DFT results

Crystal  Space group  Functional  Mean atomic volume [Å3/atom]  measured
marcasite-type ruthenium diphosphide  -  PBE0  14.3  volume 14.42 Å³/atom (diffraction)
karrooite (MgTi2O5)  Cmcm  HSE06 hybrid DFT  11.3  volume 11.37 Å³/atom (diffraction)
B6 Na3 O13 V1  P212121, No. 19  r2SCAN+D4  10.4  volume 10.77 Å³/atom (273 K, diffraction)
Ce3 Ga3 Ge2 O10 S3  P-62c, No. 190  optB86b-vdW  15.6  -
half-Heusler GdPdBi  -  r2SCAN meta-GGA  25.4  -
L21 Ni2NbGa  -  PET-OMat (a learned potential that was trained on PBE), at its own relaxed structure and not DFT's  13.4  -
cobalt disulphide (CoS2)  Pa-3, No. 205  rVV10  14.5  volume 14.16 Å³/atom (295 K, diffraction)
Cu2MnAl Heusler alloy  Fm-3m  vdW-DF3-opt2  12.8  volume 13.17 Å³/atom (diffraction)
corundum-type dirhodium trioxide  -  optB88-vdW  10.8  -
copper indium ditelluride (CuInTe2)  I-42d, No. 122  r2SCANh  30.2  volume 29.33 Å³/atom (diffraction)
rutile-type osmium(IV) oxide  -  r2SCAN meta-GGA  10.7  volume 10.75 Å³/atom (diffraction)
Ba1 F4 Fe1  Cmc21, No. 36  PBE0  15.5  volume 15.33 Å³/atom (diffraction)
ferruccite (NaBF4)  Cmcm  r2SCAN0  11.5  volume 12.11 Å³/atom (diffraction)
osmium diselenide (OsSe2)  Pa-3, No. 205  r2SCANh  17.6  volume 17.52 Å³/atom (diffraction)
fcc caesium  -  vdW-DF3-opt2  105.4  Cs (Im-3m): volume 111.66 Å³/atom (78 K, diffraction)
monoclinic gallium monotelluride  -  r2SCAN+rVV10  30.4  volume 29.94 Å³/atom (diffraction)
L12 Fe3Pt  Pm-3m, No. 221  r2SCAN meta-GGA  13.1  volume 12.97 Å³/atom (diffraction)
cubic Laves phase HoRh2  -  PET-OMat (a learned potential that was trained on PBE), at its own relaxed structure and not DFT's  17.7  volume 17.06 Å³/atom (diffraction)
Ba6Al4(B6O13)(B6O14)(BO3)2  P-1  DFT-LDA  12.0  volume 12.44 Å³/atom (290 K, diffraction)
hexagonal Pd2Ge  P-62m, No. 189  SCAN  14.8  -
hexagonal Laves phase TaFe2  -  r2SCAN meta-GGA  13.5  -
Ag5 Cs1 Te3  P42/mnm, No. 136  revPBE  30.3  volume 27.51 Å³/atom (diffraction)
Tl2TeI6  P21/c  SCAN  41.6  volume 40.12 Å³/atom (diffraction)
GaF3  R-3c  AM05  12.3  volume 11.77 Å³/atom (293 K, diffraction)